Simulation summary

When ordered Hf0.2Ti0.8N in I4/mmm, no. 139 is calculated with PET-MAD-S 1.6 (machine-learned potential), the formation energy from the elements is -1.96 eV atom⁻¹. We ran MACE-MPA-0 (machine-learned potential) on quaternary Heusler MnRhCoSn and found that its v_L (polycrystal) is 5.105 km/s, its transverse wave speed c_T in a polycrystalline solid is 2.400 km/s and its θ_D from the mean sound velocity is 328.2 K. When K2Se5 in C2/m, no. 12 (at 1 GPa) is calculated with MGGAC, the direction-averaged hole mass m_h (harmonic mean) is 0.510 m_e. We ran HSE06 hybrid DFT on Bi2RuFeO6 in P4/mmm, no. 123 (at 20 GPa) and found that its largest local spin magnetic moment μ_spin is 4.127 μ_B. We ran PET-OMat-S (machine-learned potential) on Ir7Ni in Fm-3m and found that its softest optical mode frequency at q = 0 (negative if unstable) is 83.07 cm^-1. Experiment gives UCu2Si2 (I4/mmm) an ordered moment of 2 μB (for U, neutron powder diffraction). When UCu2Si2 in I4/mmm, no. 139 is calculated with HSE06 hybrid DFT, the DOS within ~0.4 eV of E_F is 0.331 states/eV per atom and the largest local spin magnetic moment μ_spin is 2.372 μ_B. We ran SOGGA11 on ErFeC2 in Amm2, no. 38 and found that its magnetic moment per atom is 0.85 μB per atom. When ordered Hg0.6Zn0.4Se in R3m, no. 160 is calculated with HSE06 hybrid DFT (remark: doubtful: it includes the strain energy of another functional's geometry), the formation energy from the elements is -0.50 eV atom⁻¹. We ran HSE06+D3 on In7GaSe4S4 in P3m1 (-1.5% uniaxial strain along [0001]) and found that its cell volume per atom is 27.6 Å^3/atom. When Co2PdAl4 in Imm2, no. 44 is calculated with r2SCAN meta-GGA, the θ_D from the mean sound velocity is 432.5 K. We ran BLYP on TiFe3Ga2 in P4/mmm, no. 123 and found that its magnetic moment per atom is 0.22 μB per atom. We ran DFT (PBEsol) on Nb3HfO8 in Pmmm, no. 47 (-1% uniaxial strain along [100]) and found that its DOS within ~0.4 eV of E_F is 0.433 states/eV per atom, its strain energy is 0.859 meV per atom and its stress along the uniaxial loading direction (positive for tension) is -2.544 GPa. When Mo2V2C3 in R3m, no. 160 (at 16 GPa) is calculated with PET-OMAD-S (machine-learned potential), the cell volume per atom is 9.7 Å^3/atom. When C3H12AlN in R3m, no. 160 is calculated with r2SCAN meta-GGA, the calculated band gap E_g is 5.88 eV. When Ga5N3P2 in R3m is calculated with SevenNet-l3i5 (machine-learned potential), the formation energy from the elements is -0.22 eV atom⁻¹. When Re3Si in Fm-3m (on the lattice of Ti3Si) is calculated with HSEsol, the calculated band gap E_g is 0.00 eV. When YTa7O19 in P-6c2, no. 188 is calculated with DFT (PBEsol), the static ε_r is 38.6. We ran SevenNet-l3i5 (machine-learned potential) on ordered Na0.25Li0.75TaO3 in Im-3, no. 204 and found that its cell volume per atom is 11.2 Å^3/atom. When CaPdPO6 in P312, no. 149 (-2.4% biaxial strain in the (0001) plane) is calculated with r²SCAN+rVV10, the strain energy is 15.86 meV per atom and the ⟨σ_∥⟩ (tension positive) is -9.203 GPa. When SnGe in Pmma is calculated with GFN1-xTB (tight binding), the bulk modulus is 67 GPa. Experimentally, Ba3V2O8 (R-3m) has a band gap of 3.57 eV (powder, UV-vis diffuse reflectance). When Ba3V2O8 in R-3m, no. 166 is calculated with HSE12s, the calculated smallest valence-to-conduction band gap at the same k-point is 5.893 eV. We ran rMS-RPBEl on HfTa4 in Fmmm, no. 69 (on the lattice of TiTa4) and found that its DOS within ~0.2 eV of E_F is 1.399 states/eV per atom. When C14H24Ge2 in C2/m, no. 12 is calculated with evGW0@r²SCAN, the calculated smallest valence-to-conduction band gap at the same k-point is 7.853 eV. When MoPd7 in I4/mmm, no. 139 (-0.75% biaxial strain in the (100) plane) is calculated with r2SCAN meta-GGA, the c is 15.40 Å, the volumetric mass density is 11.79 g/cc, the mean nearest-neighbour distance is 2.708 Å, the min. Pd–1NN distance is 2.687 Å, the longest Pd–neighbour distance in the first coordination sphere is 2.821 Å and the strain along the (100) plane normal is 0.898 %. When Sr2NiPdS4 in C2/m, no. 12 is calculated with r2SCAN meta-GGA, the cell volume per atom is 22.6 Å^3/atom. When ordered Ba0.5Sr0.5FeO3 in P4/mmm, no. 123 (+4.5% shear strain between [001] and [100]) is calculated with OFR2 (remark: doubtful), the degree of spin polarisation around E_F is -19.96 %. When Pb3SeTe2 in P-3m1 is calculated with r²SCAN+rVV10, the Voigt–Reuss–Hill shear modulus is 27.99 GPa, the Young's modulus (Voigt–Reuss–Hill average) is 70.16 GPa and the Poisson's ratio (Hill) is 0.254. We ran r2SCAN meta-GGA on ordered In0.4Al0.6As0.6P0.4 in Imm2, no. 44 and found that its cell volume per atom is 23.9 Å^3/atom. We ran DFT (PBEsol) on ordered In0.5Al0.5As in P3m1, no. 156 and found that its cell volume per atom is 25.4 Å^3/atom. When NaLiRaSnS4 in I-4, no. 82 (on the lattice of NaLiRaSnSe4) is calculated with DFT (PBEsol), the strong-absorption edge at α = 10 × 10⁴ cm⁻¹ is 2.940 eV, the reflectivity R(λ = 589 nm) is 19.24 %, the refractive index n (λ = 589 nm) is 2.563, the extinction coefficient at 589 nm is 0.001, the refractive index n (λ = 193 nm) is 1.957 and the extinction coefficient at 193 nm is 1.888. We ran DFT (PBEsol) on LiLaPt2Al2 in P-3m1, no. 164 and found that its formation energy from the elements is -0.93 eV atom⁻¹. We ran DFT-LDA on Fe2WCSn in P4/mmm, no. 123 (+2% biaxial strain in the (001) plane, other dimensions held) (remark: doubtful) and found that its MAE (positive for easy axis) is 0.093 meV per atom and its MAE density (easy axis if positive) is 1.180 MJ/m³.